First-principles data

Q: What does r2SCAN+U+rVV10 give for vanadium(III) fluoride in R-3c?
A: The volume is 12 Å³ per atom.
When it is measured, the volume is 12.95 Å³/atom (diffraction).

Task: estimate the DFT-HSE06 result for barium sulfate in F-43m.
Answer: computed least direct gap 6.12 eV, density 3.94 g/cm³ and energy above competing phases 145 meV/atom
Experiment gives BaSO4 (rhombic, Pnma) a density of 4.5 g/cm³.

Q: What does r2SCANh give for gold cyanide in P6mm?
A: The net magnetic moment is 0.0 μB per atom.

Task: estimate the DFT-r2SCAN result for Li1 Mn2 S4 in Fd-3m (remark: the magnetic order is undecided).
Answer: largest atomic moment 3.30 μB, magnetisation 0.00 T, size of the spin polarisation at Fermi level 0.0 % and lead of parallel spins over the best other order -1 meV per magnetic atom

Q: What does r2SCAN+rVV10 give for Ca1 Na2 Se4 Sn1 in P2/m?
A: The formation energy is -1.3 eV per atom.

Q: What does r2SCAN with spin-orbit coupling in second variation give for Br4 I2 Rb2 Re1 in I4/m?
A: The orbital moment of the most magnetic atom in r2SCAN is -0.053 μB.

Q: What does r2SCAN+rVV10 fit to orders, mean field give for Br2 Ni2 Se1 in P6_3/mmc (transition: Néel)?
A: The mean-field Néel temperature by the fit to orders is 935 K.

Q: What does DFT-r2SCAN give for Al1 Cs1 S4 Si1 in I-4?
A: The formation energy is -1.3 eV per atom.

Q: What does DFT-r2SCAN give for Ag(AsF6)F in Imma?
A: The lead of the best altermagnetic order over the best other is 0.0 meV per magnetic atom, the mean altermagnetic splitting is 0.013 eV and the largest altermagnetic splitting is 0.13 eV.

Task: estimate the DFT-PBE result for CrTiO4 in I41md.
Answer: formation energy -2.4 eV per atom

Q: What does DFT-HSE06 give for copper aluminum sulfide in P3m1?
A: The computed least direct gap is 2.80 eV, the density is 3.87 g/cm³ and the energy above competing phases is 124 meV/atom.
Measurements on CuAlS2 (chalcopyrite, I-42d) find a band gap of 3.5 eV (298 K) and a density of 3.47 g/cm³.

Task: estimate the DFT (LDA) result for Cr2(CN2)3 in R-3c (compare: mixture).
Answer: computed band gap in LDA 0.79 eV

Task: estimate the DFT-HSE06 result for Fe2 O6 Re1 in P4_2/mnm.
Answer: band gap by HSE06 1.30 eV

Q: What does r2SCAN+rVV10 give for KNaTe2 in Pmma?
A: The formation energy is -0.9 eV per atom.

Q: What does DFT-PBE give for vanadium diboride in P6_3/mmc?
A: The shear modulus is 232 GPa and the Young's modulus is 539 GPa.
As measured, VB2 (P6/mmm) has a Young's modulus of 510 GPa.

Q: What does r2SCAN+rVV10 give for Be1 Ca2 Cr1 N4 in I-4?
A: The shear modulus is 44 GPa and the Young's modulus is 118 GPa.